Computed values

ZrScPb2 (Pmmm, no. 47) by PET-OMat-S (machine-learned potential) => volume 24.4 Å^3/atom
SnSi4C5 (P3m1, no. 156), +1% uniaxial strain along [0001] by GFN1-xTB (tight binding) => volume 11.7 Å^3/atom
TaNbRu2 (P4mm, no. 99), at 8 GPa by PET-MAD-S 1.6 (machine-learned potential) => volume 15.3 Å^3/atom
hexagonal zinc sulfide by PBE+D3(BJ) => volume 19.6 Å^3/atom [experimental value: volume = 19.81 Å³/atom (diffraction)]
LaBi2FeO6 (R3) by PBE => volume 15.7 Å^3/atom
Ga2NP (P-6m2, no. 187) by PBE+D3(BJ) => volume 19.6 Å^3/atom
CoCu (P63/mmc, no. 194), -0.8% uniaxial strain along [1-100] by PBEsol => volume 10.8 Å^3/atom
HgTe (mercury telluride) (F-43m, no. 216) by SevenNet-0 (machine-learned potential) => volume 37.0 Å^3/atom [experimental value: volume = 33.50 Å³/atom (diffraction)]
SbGaN2 (P3m1) by PBEsol => volume 15.8 Å^3/atom
ZrTiO4 (zirconium titanate) (Cm, no. 8), -1.2% biaxial strain in the (010) plane by PBEsol => volume 13.1 Å^3/atom
B2 RuTi by WC => volume 14.2 Å^3/atom [experimental value: volume = 14.42 Å³/atom (diffraction)]
Ta2Nb2WP5 (R-3m, no. 166) by PBEsol => volume 15.7 Å^3/atom
rhombohedral tungsten disulfide, -0.8% uniaxial strain along [11-20] by optB88-vdW => volume 18.3 Å^3/atom [experimental value: unstrained WS2 (R3m): volume = 17.74 Å³/atom (diffraction)]
C3Si2 (R3m), -1% biaxial strain in the (11-20) plane by MACE-MPA-0 (machine-learned potential) => volume 9.6 Å^3/atom
SnGe4SeTe4 (Cm, no. 8) by PBEsol => volume 26.2 Å^3/atom
HfSnO4 (Pmma, no. 51) by PET-OMAD-S (machine-learned potential) => volume 20.2 Å^3/atom
Zn2STe (P3m1) by LDA => volume 22.9 Å^3/atom
cubic strontium titanate by revTPSS => volume 12.1 Å^3/atom [experimental value: volume = 11.91 Å³/atom (diffraction)]
LaMnGe3 (P63/mmc, no. 194) by PBE => volume 19.3 Å^3/atom
Al3InN4 (Pm-3m, no. 221), at 9 GPa by LDA => volume 9.1 Å^3/atom
ZnGaPS (R3m) by SevenNet-l3i5 (machine-learned potential) => volume 20.6 Å^3/atom
LiFeO2 (lithium iron(III) oxide) (I41/amd, no. 141) by PET-OMat-S (machine-learned potential) (remark: doubtful) => volume 9.4 Å^3/atom
fcc titanium by r²SCAN => volume 17.4 Å^3/atom [experimental value: Ti (P63/mmc): volume = 17.64 Å³/atom (diffraction)]
Cs2TlBiCl6 (Fm-3m) by PBE => volume 38.8 Å^3/atom
Mn3Cu2O5 (R-3m, no. 166) by PBE => volume 10.4 Å^3/atom
defect chalcopyrite cadmium gallium telluride by PBE => volume 33.7 Å^3/atom [experimental value: volume = 31.32 Å³/atom (diffraction)]
TaNbCN (Cm, no. 8), -2.4% uniaxial strain along [010] by MACE-MPA-0 (machine-learned potential) => volume 10.9 Å^3/atom
Sr5Fe2V3O14 (P-3m1, no. 164) by PBE+U => volume 14.1 Å^3/atom
LaY3N4 (Cmmm, no. 65), -2% biaxial strain in the (001) plane by PET-OMAD-S (machine-learned potential) => volume 14.9 Å^3/atom
zinc-blende AlP (F-43m) by PBEsol+D3 => volume 20.4 Å^3/atom
Pt2Cu3 (P63/mmc, no. 194) by PET-OMat-S (machine-learned potential) => volume 16.1 Å^3/atom
In3AlN3As (P3m1, no. 156) by PBEsol => volume 17.0 Å^3/atom